GaNi14Cr [P4/mmm]
functional: r2SCAN
magnitude of e²qQ/h at the Ga site: 0.378 MHz
highest ν_NQR(Ga): 0.189 MHz

Pb2BaCs2Se4 [C2/m]
functional: r2SCAN+rVV10
magnitude of e²qQ/h at the Ba site: 30.5 MHz
highest ν_NQR(Ba): 15.3 MHz
Vzz(Pb): -20.1 ×10²¹ V/m²
electric field gradient asymmetry η at the lead nucleus: 0.12

PtCa2BaO5 [Immm]
functional: r2SCAN
magnitude of e²qQ/h at the Ca site: 2.11 MHz
highest ν_NQR(Ca): 0.431 MHz

SrLuCuS3 [Cmcm]
functional: r2SCAN
magnitude of e²qQ/h at the Lu site: 229 MHz
highest ν_NQR(Lu): 47.2 MHz
Vzz(Cu): 1.28 ×10²¹ V/m²
electric field gradient asymmetry η at the copper nucleus: 0.84
magnitude of e²qQ/h at the Cu site: 6.83 MHz
highest ν_NQR(Cu): 3.79 MHz

Co5CrAs [P4/mmm]
functional: r2SCAN
magnitude of e²qQ/h at the As site: 43.1 MHz
highest ν_NQR(As): 21.5 MHz

CPO2NF2 [I-4]
functional: r2SCAN+rVV10
magnitude of e²qQ/h at the N site: 3.04 MHz
highest ν_NQR(N): 2.52 MHz

CrBaO4 [Pnma]
functional: r2SCAN
magnitude of e²qQ/h at the Cr site: 5.57 MHz
highest ν_NQR(Cr): 2.80 MHz
experiment: quadrupole coupling = 4.9 MHz (for Cr, for ⁵³Cr, at room temperature, by nuclear magnetic resonance, on a powder)

CuInZrTe2Se [Cmcm]
functional: r2SCAN+rVV10
magnitude of e²qQ/h at the In site: 33.6 MHz
highest ν_NQR(In): 5.52 MHz
Vzz(Zr): -3.16 ×10²¹ V/m²
electric field gradient asymmetry η at the zirconium nucleus: 0.04
magnitude of e²qQ/h at the Zr site: 13.5 MHz
highest ν_NQR(Zr): 4.04 MHz